First-principles data

formula & space group & case & theory & result & measured \\
\hline
CoAg3 & #187 & -1% biaxial strain in the (0001) plane & RPBE & net magnetic moment μ 0.45 μB per atom & - \\
MnSb2F12 & - & nanosheet, +1.5% uniaxial strain in its plane, at right angles to a shortest lattice vector, other dimensions held & HSE03 & VBM depth below vacuum 9.91 eV & - \\
CoCuAl5 & #8 & +1% biaxial strain in the (010) plane & GGA-PBE & D(E) averaged from about 0.2 eV below to about 0.2 eV above E_F 0.452 states/eV per atom; energy difference ΔE with respect to the unstrained lattice 0.985 meV/atom; mean in-plane stress (negative in compression) 1.236 GPa & - \\
Ge2SeTe & #8 & +2% biaxial strain in the (010) plane & r²SCAN & conduction-band effective mass 0.25 m0 & - \\
alpha-trisilicon tetranitride & #159 & - & GFN1-xTB (tight binding) & calculated minimum direct energy gap 5.241 eV & optical gap 5.6 eV (powder, diffuse reflectance edge) \\
PbO & - & sheet, +1% uniaxial strain along a shortest lattice vector & GGA-PBEsol & energy difference ΔE with respect to the unstrained lattice 0.428 meV/atom; σ_2D (uniaxial, tensile positive) 0.450 N/m & - \\
W2CTa & R-3m & - & PBEsol+SOC & D(E) averaged from about 0.2 eV below to about 0.2 eV above E_F 0.610 states/eV per atom; average band velocity magnitude at E_F 3.571 10⁵ m/s & - \\
PtZrS4 & - & nanosheet, on the lattice of HfZrS4 & GGA-PBEsol & EA 5.01 eV & - \\
Fe2CoNiB2 & #42 & +1.5% biaxial strain in the (001) plane & PET-OMat-S (machine-learned potential) & V/N 9.0 Å3/atom & - \\
TiHf2NbO8 & #3 & +1.5% uniaxial strain along [010] & GGA-PBE & largest local magnetic moment (spin contribution) 0.353 Bohr magnetons & - \\
Ba2Eu3Ge7 & #189 & - & PBE+U & V/N 28.5 Å3/atom & - \\
Sc2YAlO6 & #187 & - & SevenNet-l3i5 (machine-learned potential) & bulk modulus B_0 161 GPa & - \\